Task: estimate the SCAN result for α-CsPbBr3 (+1% biaxial strain in the (111) plane).
Answer: energy relative to the unstrained cell 0.459 meV/atom and mean in-plane stress, positive in tension 0.197 GPa

Task: estimate the WC result for CuAu-ordered InGaSb2 (P-4m2) (remark: doubtful).
Answer: shear modulus (Hill average) 19.99 GPa, Young's modulus (Hill average) 52.41 GPa, elastic constant C11 70.15 GPa, elastic constant C12 33.38 GPa, elastic constant C13 34.84 GPa and elastic constant C33 69.13 GPa

Task: estimate the GGA-PBE result for MoN (P6_3/mmc).
Answer: volume 10 Å³/atom
Experimentally, MoN (P63mc) has a volume of 10.01 Å³/atom (diffraction).

Task: estimate the rev-vdW-DF2 result for WMoS4 (P-6m2).
Answer: volume 18 Å³/atom

Task: estimate the PBE+D3(BJ) result for InAlN2 (P3m1) (+2% biaxial strain in the (0001) plane, other dimensions held).
Answer: energy relative to the unstrained cell 11.25 meV/atom and mean in-plane stress, positive in tension 6.659 GPa

Q: What does GGA-PBE give for YGaSc2Al2N6 (C2) (at 2 GPa)?
A: The lattice constant a is 5.383 Å, the lattice constant b is 9.491 Å, the lattice constant c is 5.374 Å, the density is 4.947 g/cm³ and the mean distance to the nearest neighbour is 2.099 Å.

Q: What does MACE-MPA-0 (machine-learned potential) give for Al3Ta3N8 (Pm) (+1.5% biaxial strain in the (001) plane)?
A: The energy relative to the unstrained cell is 3.192 meV/atom and the mean in-plane stress, positive in tension is 2.394 GPa.

Task: estimate the GGA-PBE result for t-ZrO2 (-3% biaxial strain in the (001) plane).
Answer: energy relative to the unstrained cell 36.66 meV/atom and mean in-plane stress, positive in tension -17.22 GPa

Task: estimate the GGA-PBE result for TiSiCO6 (P2) (on the lattice of SiGeCO6).
Answer: mean distance to the nearest neighbour 1.489 Å and mean distance from the Ti site to its 4 nearest neighbours 1.775 Å

Task: estimate the DFT-LDA result for a 2D sheet of Ga2SeS (remark: doubtful).
Answer: electron affinity 4.1 eV

Task: estimate the GGA-PBEsol result for rhombohedral BaTiO3 (+1.6% uniaxial strain along [0001]).
Answer: volume 13 Å³/atom
In experiments on unstrained BaTiO3 (R3m), the volume is 12.83 Å³/atom (diffraction).

Q: What does SevenNet-0 (machine-learned potential) give for BaAl2TiO6 (Imm2)?
A: The volume is 11 Å³/atom.

Q: What does GGA-PBEsol give for AgLiBi2O6 (R3)?
A: The density is 8.105 g/cm³, the mean distance to the nearest neighbour is 2.123 Å, the lattice constant a is 5.575 Å, the lattice constant c is 14.36 Å and the mean distance from the Ag site to its 6 nearest neighbours is 2.467 Å.

Task: estimate the GGA-PBEsol result for LuRe6Sn6 (P6/mmm) (-1.2% biaxial strain in the (0001) plane).
Answer: volume 18 Å³/atom

Q: What does DFT-LDA give for Ge2SbScS5 (P3m1)?
A: The volume is 20 Å³/atom.

Task: estimate the GGA-PBEsol result for TaTi3Si4 (Pmmm) (-3% uniaxial strain along [100]).
Answer: theoretical band gap 0.0 eV